Computed values

## NbN (Fm-3m)
r²SCAN results
volumetric mass density: 8.27 g/cm3
cohesive energy: 6.72 eV atom⁻¹
electronic density of states at the Fermi level N(EF): 0.43 per eV per atom
experiment: density 8.4 g/cm³ (fcc, 298 K), cohesive energy 7.49 eV per atom (NaCl type)

## Lu-Pd compound Lu3Pd4 (No. 148), interstitial H atom (H(i))
r²SCAN results
H binding energy (one added atom): 0.04 eV
relaxation volume of one H interstitial: 2.4 Å3
change in total magnetic moment of the cell on adding one H atom: 0.00 Bohr magnetons

## S2SrTl2Xe (No. 156)
rev-vdW-DF2 results
magnetic moment per atom: 0.00 Bohr magnetons per atom

## Ru-doped Ti Σ7(21-30) GB
Our DFT code (PBE) results
grain-boundary energy γGB: 0.158 J m-2
E_seg: -1.07 eV per solute
segregation energy ΔE_seg for the least favourably bound solute atom: -1.07 eV
excess free volume per unit boundary area: 0.411 Å

## platinum gold silicide (Pt4AuSi) (No. 140)
r²SCAN results
heat of formation: -0.24 eV atom⁻¹

## tin iodide (SnI2) (No. 164), (0001) surface plane
r²SCAN+rVV10 results
ionisation potential from a semi-local functional: 5.53 eV
χ (semilocal DFT): 3.69 eV
experiment: SnI2 (C2/m): ionisation energy 5.64 eV (film, UPS)

## Na-doped SnSe (10^18.2 cm⁻³) grown at 400 °C with an anion share of 1
VASP (PBEsol with hybrid band edges) results
remark: in holes, at the solubility limit
doping limit in cm⁻³ (log10): 19.78

## thorium iridium boride (ThIr3B2) (No. 191)
r²SCAN results
magnetic moment per atom: 0.00 Bohr magnetons per atom

## potassium barium telluride (K2BaTe2) (No. 164), compare: mixture
BEEF-vdW results
E_f (BEEF-vdW): -1.336 eV atom⁻¹
standard deviation σ_BEEF of the formation energy E_f: 0.114 eV atom⁻¹
ensemble spread of the energy of decomposition into competing phases: 8 meV per atom
share of ensemble functionals that energetically favor it over the mixture of competing phases: 0.0 %

## YVSi (P4/nmm)
r²SCAN results
magnetic moment per atom: 0.20 Bohr magnetons per atom

## Si: the Si(001) surface with 1 C, 1 O and 2 H added, structure 5e85c0
Our DFT code (PBEsol) results
ΔE vs. initial structure: -0.39 eV

## α-ClNZr
vdW-DF-cx results
magnetic moment per atom: 0.00 Bohr magnetons per atom

## anti-Ruddlesden-Popper Ba4Bi2O
GGA-PBE results
heat of formation: -1.46 eV atom⁻¹

## NV⁻ center in 3C-SiC with Ge at the cap site and C at the back site under (−2, −2, +1.6)% strain
ΔSCF r²SCAN results
zero-phonon line: 1.141 eV

## scandium tantalum nitride (Sc3TaN4) (No. 221)
r²SCAN results
heat of formation: -1.98 eV atom⁻¹

## iron palladium sulfide (Fe2PdS6) (No. 14)
r²SCAN+rVV10 results
volume per atom: 14.4 Å3/atom